DFT results

Crystal & Symmetry & Case & Functional & Remark & Result & experimental value \\
\hline
DyTi2Co2 & I4/mmm & +1.5% uniaxial strain along [100] & DFT (PBEsol) & - & near-Fermi-level density of states (DOS, window half-width ≈ 0.2 eV) 2.401 states/eV per atom; spin polarization near the Fermi level -63.56 %; maximum local spin moment 4.780 μ_B; E_strain 1.553 meV/atom; longitudinal stress in uniaxial tension (+) or compression (−) 2.032 GPa & - \\
In₆As₅N & P31m & +1% biaxial strain in the (10-10) plane & BEEF-vdW & without LO-TO splitting & ω_max(Γ) 429 cm⁻¹ & - \\
MgHg₄S₄Se & R3m & -1.6% biaxial strain in the (0001) plane & DFT (r2SCAN) & - & lowest zone-center optical phonon frequency (negative if imaginary) 17.83 cm⁻¹ & - \\
NaLiNb₂S₄ & P3̄m1 & - & PET-OMAD-S (machine-learned potential) & - & formation energy per atom -1.37 eV/atom & - \\
SnGeO4 & Cmmm & +1.5% biaxial strain in the (001) plane & AM05 & - & volume 11.3 Å3/atom & - \\
TiSiC₂ & P4̄m2 & +2.4% uniaxial strain along [100] & DFT (PBEsol) & - & E_strain 5.723 meV/atom; longitudinal stress in uniaxial tension (+) or compression (−) 6.485 GPa & - \\
Mg2Zn2STe3 & Cm & - & r²SCAN+D3(BJ)-ATM & - & orientationally averaged electronic relative permittivity ε_r,∞ 5.938; mean long-wavelength refractive index 2.437 & - \\
wurtzite zinc(II) oxide & P6₃mc & - & DFT-LDA & - & volume 11.2 Å3/atom & volume = 11.90 Å³/atom (298 K, diffraction) \\